crystal; symmetry; system; measured; method; remark; computed bandgap [eV]
Ag; -; [110] axis strained uniaxially by +2.4%; unstrained Ag (Fm-3m): band gap = 0 eV (a metal, no gap); DFT (PBEsol); -; 0.00
CdAl2O4; R3m; -; -; HSE06@PBE; -; 4.06
Pb3HfTi2O9; #8; -; -; DFT (LDA); -; 2.10
ScTaO4; #115; -; -; DFT (r2SCAN); -; 3.00
rhombohedral BaTiO3; #160; under biaxial strain of -1.2% in the (0001) plane; unstrained BaTiO3 (P4mm): band gap = 3.2 eV; DFT (PBE); -; 2.46
KBiCl4; -; ultrathin sheet, lattice fixed to that of AgBiCl4; -; HSE06@PBE; -; 3.83
Mg2HfSiO6; #146; -; -; LAK; -; 5.65
Sn3GeSi2N8; #5; [010] axis strained uniaxially by -0.8%; -; HSE06@PBE; -; 2.15
Al3PAs2; P3m1; at 2 GPa; -; GW (G0W0 from LDA); -; 1.81
YSc2In2N5; #8; -; -; DFT (PBE); -; 1.44
Sc3AlB; #221; pressurized to 6 GPa; -; WC; -; 0.00
Sn2AsF; #31; -; -; PBE0@PBE; -; 1.24
PbTiO2S; #38; pressurized to 8 GPa; -; optB86b-vdW; -; 0.60
GaB3N3As; #8; pressurized to 4 GPa; -; GW (G0W0 from PBE); doubtful: the step to a band edge, which was taken from another method's bands, may not hold here; 1.18
Zr3Sn3N8; #166; -; -; DFT (PBEsol); -; 1.75
Si2GeSn; #160; +3% shear, axes [11-20] and [0001]; -; PW91; -; 0.00
Ga3Al3N5P; #156; -; -; HSEsol; -; 0.00
Cd3Hg4S4Se3; #160; -; -; DFT (PBEsol); -; 0.00
WMoNi6; #187; -; -; AM05; -; 0.00
KLiNb2O6; #155; -; -; DFT (r2SCAN); -; 2.38
rock-salt KF; -; -; band gap = 10.9 eV; GW (G0W0 from LDA); -; 10.18
Janus SnSSe; -; -; SnSSe (alloy, P-3m1): band gap = 1.59 eV (nanostructure, diffuse reflectance); DFT (LDA); -; 0.57
SnSi4C2Ge3; Cm; -1% uniaxial strain along [001]; -; optB88-vdW; -; 0.00
CsAgO; #139; -; -; hybrid DFT (HSE06); -; 2.73